Computed values

PBE+D3 gives tetragonal SrC2 (space group I4/mmm) a theoretical largest energy gap near the Fermi level of 1.724 eV and a theoretical E_LUMO − E_HOMO of 1.724 eV.
PBEsol predicts that the point defect Ta_Hf in orthorhombic perovskite SrHfO3 (space group Pnma) (Ta doping level: 12.5%) has a theoretical largest energy gap near the Fermi level of 3.776 eV and a theoretical E_LUMO − E_HOMO of 0.000 eV. In experiments on SrHfO3 (Pnma), the band gap is 6.1 eV (film, spectroscopic ellipsometry).
HSE06 predicts that the point defect As_P^0 in Al3PAs2 (space group P3m1) (calculated in a cell of 24 atoms) has a theoretical largest energy gap near the Fermi level of 2.035 eV and a theoretical E_LUMO − E_HOMO of 2.035 eV.
rVV10 predicts that Al4TeSeS2 (space group P3m1) has a theoretical largest energy gap near the Fermi level of 0.657 eV and a theoretical E_LUMO − E_HOMO of 0.657 eV.
PBE predicts that the point defect Ca_Li (next to 2 Br and 4 Cl) in Li2ClBr (space group P4/mmm) (1/16 substitution) has a theoretical largest energy gap near the Fermi level of 5.005 eV and a theoretical E_LUMO − E_HOMO of 0.000 eV.
PBEsol gives Al2BP3 (space group I-4m2) a theoretical largest energy gap near the Fermi level of 0.732 eV and a theoretical E_LUMO − E_HOMO of 0.732 eV.
PBE predicts that the point defect Vac_Pt^0 in cadmium platinum fluoride CdPtF6 (space group R-3) (calculated in a cell of 32 atoms) has a theoretical largest energy gap near the Fermi level of 1.733 eV and a theoretical E_LUMO − E_HOMO of 0.000 eV.
PBEsol0 predicts that the barium titanium tin oxide Ba2TiSnO6 (space group Amm2) has a theoretical largest energy gap near the Fermi level of 4.579 eV and a theoretical E_LUMO − E_HOMO of 4.579 eV.
PBE0@PBE gives the rubidium potassium aluminum fluoride RbKAl2F8 (space group Cmmm) a theoretical largest energy gap near the Fermi level of 10.20 eV and a theoretical E_LUMO − E_HOMO of 10.20 eV.
PBEsol+D3 predicts that K2CdSe2O6 (space group R-3m) has a theoretical largest energy gap near the Fermi level of 3.804 eV and a theoretical E_LUMO − E_HOMO of 3.804 eV. In experiments on it, the band gap is 4.77 eV (powder, UV-vis diffuse reflectance).
PBEsol gives the point defect Zn_Ga (site 2 of 4) in indium gallium nitride InGa4N5 (space group R3m) (1/12 substitution) a theoretical largest energy gap near the Fermi level of 0.731 eV and a theoretical E_LUMO − E_HOMO of 0.000 eV. As measured, InGa4N5 (alloy, P63mc) has a band gap of 2.66 eV (film, 45 nm, band-edge photoluminescence peak).
HSE06@PBE gives the point defect Te_Mo^0 in WMoSe3Te (space group P3m1) (calculated in a cell of 24 atoms) a theoretical largest energy gap near the Fermi level of 0.588 eV and a theoretical E_LUMO − E_HOMO of 0.180 eV.
HSE06@PBE gives Ga4Se3S (space group P3m1) (under -2.4% of biaxial strain in the (0001) plane) a theoretical largest energy gap near the Fermi level of 2.043 eV and a theoretical E_LUMO − E_HOMO of 2.043 eV.
r2SCAN+rVV10 predicts that Cr substituting for Ge in GeSiO4 (space group P21/c) (1 in 8) has a theoretical largest energy gap near the Fermi level of 1.462 eV and a theoretical E_LUMO − E_HOMO of 0.575 eV.
LDA predicts that the point defect In_Si (site 2 of 3) in SiC (space group Imm2) (1/15 substitution) has a theoretical largest energy gap near the Fermi level of 0.269 eV and a theoretical E_LUMO − E_HOMO of 0.000 eV. Measurements on undoped SiC (4H, P63mc) find a band gap of 3.23 eV (indirect).
HSE06@PBE predicts that WSeTe (space group P63mc) has a theoretical largest energy gap near the Fermi level of 1.181 eV and a theoretical E_LUMO − E_HOMO of 1.181 eV.
PBE predicts that the point defect Vac_Al^0 in alpha-Al2O3 (calculated in a cell of 40 atoms) has a theoretical largest energy gap near the Fermi level of 5.402 eV and a theoretical E_LUMO − E_HOMO of 0.000 eV. Experiment gives undoped Al2O3 (alpha (corundum), R-3c) an optical gap of 8.7 eV (optical absorption).
vdW-DF-C09 gives the point defect Vac_O^0 (site 2 of 2) in magnesium zinc oxide MgZnO2 (space group Pmc21) (calculated in a cell of 32 atoms) a theoretical largest energy gap near the Fermi level of 2.298 eV and a theoretical E_LUMO − E_HOMO of 2.298 eV. Experimentally, MgZnO2 (alloy, P63mc) has a band gap of 4.5 eV (film).
rSCAN gives the point defect Cl_O (site 5 of 6) in barium hafnium titanium oxide Ba3HfTi2O9 (space group Pmm2) (1/18 substitution) a theoretical largest energy gap near the Fermi level of 2.670 eV and a theoretical E_LUMO − E_HOMO of 0.000 eV.
LDA gives the point defect Vac_Ge^0 in quartz-type GeO2 (calculated in a cell of 27 atoms) a theoretical largest energy gap near the Fermi level of 1.681 eV and a theoretical E_LUMO − E_HOMO of 0.115 eV. Experimentally, undoped GeO2 (hexagonal, quartz type, P3121) has a band gap of 6.6 eV.
r2SCAN gives the hafnium zirconium oxide Hf3ZrO8 (space group I-42m) a theoretical largest energy gap near the Fermi level of 5.023 eV and a theoretical E_LUMO − E_HOMO of 5.023 eV.
PBE gives the point defect Vac_N^0 (next to 3 Si) in Zr3Si3N8 (space group R3) (calculated in a cell of 28 atoms) a theoretical largest energy gap near the Fermi level of 1.114 eV and a theoretical E_LUMO − E_HOMO of 0.000 eV.
HSE06 gives GaAlN2 (space group R-3m) a theoretical largest energy gap near the Fermi level of 3.446 eV and a theoretical E_LUMO − E_HOMO of 3.446 eV.
HSE06 gives the point defect K_Ba in Ba2H3NO6 (space group P-62m) (1/4 substitution) a theoretical largest energy gap near the Fermi level of 3.920 eV, a theoretical E_LUMO − E_HOMO of 0.182 eV, a total magnetic moment per cell of 1 μ_B and a largest single-site spin moment (m_max) of 0.138 μ_B.